{"compound": "Ba2TiSnO6", "space_group": "P4/mmm, No. 123", "method": "DFT (PBEsol)", "atomic volume [Å³ per atom]": 13.4}
{"compound": "Fe6Co6PtNi", "space_group": "P4mm, No. 99", "system": "+0.5% biaxial strain in the (100) plane", "method": "EAM (force field)", "atomic volume [Å³ per atom]": 11.5}
{"compound": "Ta5V2C6Si", "space_group": "R3m, No. 160", "method": "SevenNet-l3i5 (machine-learned potential)", "E_form [eV/atom]": -0.58}
{"compound": "Ta2NbN3", "space_group": "R32, No. 155", "method": "DFT-LDA", "wavenumber of the lowest-lying optical phonon at the Brillouin zone centre (negative if imaginary) [cm-1]": 224.1}
{"compound": "Hf2ZrTiN4", "space_group": "Pmm2, No. 25", "method": "hybrid DFT (HSE06)", "calculated E_gap [eV]": 0.00}
{"compound": "ZrHf4N5", "space_group": "Immm", "method": "PET-OMAD-S (machine-learned potential)", "E_form [eV/atom]": -1.95}
{"compound": "GeSi2O6", "space_group": "C222, No. 21", "method": "DFT (PBE)", "E_form [eV/atom]": -2.35}
{"compound": "ZrSnSe3Te", "system": "sheet, +3% biaxial strain in its plane", "method": "r2SCAN+rVV10+SOC", "remark": "doubtful", "work function [eV]": 5.65}
{"compound": "ScYAl2N4", "space_group": "P-42m, No. 111", "method": "DFT (PBE)", "E_form [eV/atom]": -1.34}
{"compound": "K2TaNbO6", "space_group": "R3m, No. 160", "method": "HSE06@PBE", "calculated E_gap [eV]": 3.86, "observed": "KTa0.5Nb0.5O3 (alloy): band gap 3.6 eV"}
{"compound": "LaMnFeGe2", "space_group": "I-4m2, No. 119", "system": "+1.5% uniaxial strain along [110]", "method": "DFT (PBE)", "remark": "doubtful", "average lateral strain [%]": -0.300}
{"compound": "Al5PAs4", "space_group": "I-4m2, No. 119", "system": "on the lattice of Ga5PAs4", "method": "hybrid DFT (HSE06)", "calculated minimum vertical band gap [eV]": 2.311}
{"compound": "MgZn5Se6", "space_group": "Cm, No. 8", "method": "DFT (PBE)", "theoretical density [g cm⁻³]": 4.718, "mean NN distance [angstrom]": 2.491, "cell parameter a [angstrom]": 15.15, "cell parameter along the b axis [angstrom]": 4.083, "cell parameter along the c axis [angstrom]": 9.746, "cell angle beta (conventional cell) [deg]": 105.6}
{"compound": "CaCo2Si4O12", "space_group": "C2", "method": "HSE03", "calculated E_gap [eV]": 2.46}
{"compound": "Co2CCl2", "space_group": "P-3m1", "method": "HSEsol", "largest atomic spin magnetic moment [Bohr magnetons]": 1.466}
{"compound": "Na2TaNbO6", "space_group": "R-3", "method": "DFT-LDA", "calculated E_gap [eV]": 2.29}
{"compound": "LaGeAlTiO6", "space_group": "F-43m, No. 216", "method": "SCAN", "conduction-band effective mass [m₀]": 0.43}
{"compound": "ZnSnO2", "space_group": "P4mm", "method": "LDA (VWN)", "remark": "doubtful", "conduction-band effective mass [m₀]": 0.33}
{"compound": "TiN", "system": "+1% uniaxial strain along [111]", "method": "PET-OMAD-S (machine-learned potential)", "remark": "without LO-TO splitting", "highest-frequency Γ mode without LO–TO splitting [cm-1]": 531}
{"compound": "BiFeS3", "space_group": "R3m", "method": "revPBE", "calculated E_gap [eV]": 0.00}
{"compound": "NbMo3", "space_group": "Cmmm, No. 65", "system": "+2% uniaxial strain along [010], other dimensions held", "method": "optB88-vdW", "DOS near E_F (about ±0.2 eV) [states/eV per atom]": 0.538, "Fermi velocity averaged over the Fermi surface [10⁵ m/s]": 6.951, "energy difference ΔE with respect to the unstrained lattice [meV atom⁻¹]": 7.020, "stress along the uniaxial loading direction (positive for tension) [GPa]": 6.879}
{"compound": "HfZrSe4", "space_group": "P-4m2, No. 115", "method": "DFT (PBEsol)", "calculated minimum vertical band gap [eV]": 0.249}
{"compound": "BaPbF4", "space_group": "P4/nmm", "method": "r2SCAN+D3(BJ)", "cell parameter a [angstrom]": 4.536, "cell parameter along the c axis [angstrom]": 9.968, "theoretical density [g cm⁻³]": 6.810, "mean NN distance [angstrom]": 2.379}
{"compound": "SnZn3Te4", "space_group": "P4/mmm, No. 123", "system": "at 1 GPa", "method": "DFT (PBE)", "DOS near E_F (about ±0.2 eV) [states/eV per atom]": 0.316}
{"compound": "Pb2LaNbO6", "space_group": "C2/m, No. 12", "system": "+0.5% biaxial strain in the (010) plane", "method": "DFT (PBE)", "cell parameter a [angstrom]": 10.19, "cell parameter along the b axis [angstrom]": 5.951, "cell parameter along the c axis [angstrom]": 6.309, "theoretical density [g cm⁻³]": 7.722, "mean NN distance [angstrom]": 2.146, "shortest Pb–neighbor distance in the first coordination shell [angstrom]": 2.472}
{"compound": "Ta2O5", "space_group": "I4/mmm, No. 139", "method": "LDA (VWN)", "calculated minimum vertical band gap [eV]": 1.567, "observed": "Ta2O5 (Amm2): band gap 4.0 eV (powder, diffuse reflectance)"}
{"compound": "In4Te3S", "space_group": "Cmmm, No. 65", "system": "+1.6% biaxial strain in the (001) plane, other dimensions held", "method": "DFT (PBE)", "energy difference ΔE with respect to the unstrained lattice [meV atom⁻¹]": 2.772, "mean biaxial stress (tension positive) [GPa]": 0.853}
{"compound": "ZrNb2CrN4", "space_group": "Cm, No. 8", "method": "DFT (PBE)", "Cr-site bond length averaged over the 6 nearest neighbours [angstrom]": 2.147}
{"compound": "GeScInSe4", "space_group": "I-4m2, No. 119", "system": "-2% uniaxial strain along [001]", "method": "DFT (PBEsol)", "cell parameter a [angstrom]": 5.491, "cell parameter along the c axis [angstrom]": 10.72, "theoretical density [g cm⁻³]": 5.632, "mean NN distance [angstrom]": 2.663, "shortest In–neighbor distance in the first coordination shell [angstrom]": 2.725, "longest center-to-vertex distance in the In coordination polyhedron [angstrom]": 2.746}
{"compound": "HfSn3O8", "space_group": "Pm, No. 6", "system": "on the lattice of HfTi3O8", "method": "PBE0", "calculated E_gap [eV]": 4.50}
{"compound": "HfWN2", "space_group": "P-6, No. 174", "system": "+1.6% biaxial strain in the (0001) plane", "method": "DFT (PBE)", "strain along the (0001) plane normal [%]": -0.765}
{"compound": "Li2TaNbO6", "space_group": "R-3, No. 148", "method": "TPSS", "remark": "doubtful: it includes the strain energy of another functional's geometry", "E_form [eV/atom]": -2.65}